Computed values

DFT-PBEsol predicts that Ba$_{4}$LiB$_{3}$N$_{6}$ (space group #229) has an average volume per atom of 17 A^3/atom.
DFT (r2SCAN) predicts that Al$_{16}$Pd$_{7}$Ti$_{6}$ (space group #107) has an average volume per atom of 16 A^3/atom.
r2SCAN+rVV10 predicts that Ga$_{11}$AgO$_{12}$F$_{12}$ (space group #5) has an average volume per atom of 11 A^3/atom.
DFT (r2SCAN) gives Ni3Ge2Si (space group Pmmn) an average volume per atom of 12 A^3/atom.
DFT (r2SCAN) gives Pt4CuAl (space group Cm) an average volume per atom of 14 A^3/atom.
DFT (r2SCAN) predicts that Ba3HgSnSe2S2F4 (space group C2221) has an average volume per atom of 25 A^3/atom.
DFT (r2SCAN) predicts that Al$_{6}$ZnOs$_{4}$Si (space group #3) has an average volume per atom of 14 A^3/atom.
r2SCAN+rVV10 predicts that Cd$_{2}$Hg$_{2}$TeSe$_{3}$ (space group #5) has an average volume per atom of 30 A^3/atom.
DFT (r2SCAN) predicts that GaMg$_{6}$Li$_{5}$Na$_{4}$Sb$_{8}$O$_{32}$ (space group #82) has an average volume per atom of 12 A^3/atom.
DFT (r2SCAN) gives AlMnZr (space group #74) an average volume per atom of 17 A^3/atom.
r2SCAN+U gives γ′-V$_{2}$O$_{5}$ an average volume per atom of 14 A^3/atom. In the lab, V2O5 (Pmmn) shows a volume of 12.91 Å³/atom (diffraction).
r2SCANh gives Ag$_{10}$RuP$_{4}$O$_{16}$F (space group #5) an average volume per atom of 14 A^3/atom.